{"compound": "ordered Ge0.8125Si0.1875", "space_group": "Cm", "system": "-1.5% uniaxial strain along [010], other dimensions held", "method": "PBE", "energy relative to the unstrained cell [meV/atom]": 2.372, "uniaxial stress, positive in tension [GPa]": -2.160}
{"compound": "MoS2", "system": "sheet", "method": "SevenNet-l3i5 (machine-learned potential)", "mean in-plane Young's modulus of the sheet [N/m]": 91.47}
{"compound": "ordered Mg0.5Zn0.5Te", "space_group": "R3m", "method": "PET-MAD-S 1.6 (machine-learned potential)", "bulk modulus [GPa]": 40}
{"compound": "ordered SnCdSe1.5Te0.5", "space_group": "P4/mmm", "method": "SevenNet-0 (machine-learned potential)", "formation energy [eV per atom]": -0.4}
{"compound": "Ta-Cu compound TaCu5", "space_group": "P6_322", "method": "PBEsol", "remark": "doubtful: the average over energy may be far from the value at the Fermi level itself, and can even change the other way", "density of states within about 0.4 eV of the Fermi level [states/eV per atom]": 0.552}
{"compound": "tungsten tantalum telluride (WTaTe4)", "system": "2D slab", "method": "PBEsol", "formation energy [eV per atom]": -0.2}
{"compound": "indium gallium antimonide (In2GaSb3)", "space_group": "P3m1", "method": "PBEsol", "remark": "without LO-TO splitting", "highest zone-center phonon [cm⁻¹]": 204}
{"compound": "barium tin fluoride (BaSnF4)", "space_group": "P2_1", "method": "PBEsol", "hole mass (harmonic mean over directions) [m_e]": 3.088}
{"compound": "gallium aluminum nitride (Ga2AlN3)", "space_group": "R3", "method": "r²SCAN", "volume [Å³ per atom]": 11}
{"compound": "Mg-Nb compound MgNb2", "space_group": "P6_3/mmc", "method": "PBEsol", "lattice constant a [Å]": 4.716, "lattice constant c [Å]": 5.550, "density [g/cm³]": 6.529, "mean distance to the nearest neighbour [Å]": 2.740}
{"compound": "ordered K0.5Na0.5F", "space_group": "R-3m", "system": "+6.75% shear strain between [11-20] and [0001]", "method": "PBEsol", "energy relative to the unstrained cell [meV/atom]": 6.171, "shear stress [GPa]": 1.900}
{"compound": "AuZnAl", "space_group": "F-43m", "system": "on the lattice of PtZnAl", "method": "MACE-MPA-0 (machine-learned potential)", "remark": "without LO-TO splitting", "highest zone-center phonon [cm⁻¹]": 251}
{"compound": "ZnSiS3", "space_group": "Cc", "method": "PBEsol", "remark": "doubtful", "hole mass (harmonic mean over directions) [m_e]": 1.414}
{"compound": "sodium niobium oxide (NaNbO3)", "space_group": "Amm2", "method": "GW (G0W0 from PBE)", "calculated band gap [eV]": 3.4, "experiment": "NaNbO3 (Pbcm): band gap = 3.78 eV (295 K, spectroscopic ellipsometry)"}
{"compound": "CsCl-type LiAu", "method": "PBEsol", "formation energy [eV per atom]": -0.5}
{"compound": "orthorhombic PtSi", "space_group": "Pnma", "system": "+1.6% uniaxial strain along [001]", "method": "PET-OMAD-S (machine-learned potential)", "volume [Å³ per atom]": 15, "experiment": "unstrained PtSi (Pnma): volume = 14.95 Å³/atom (diffraction)"}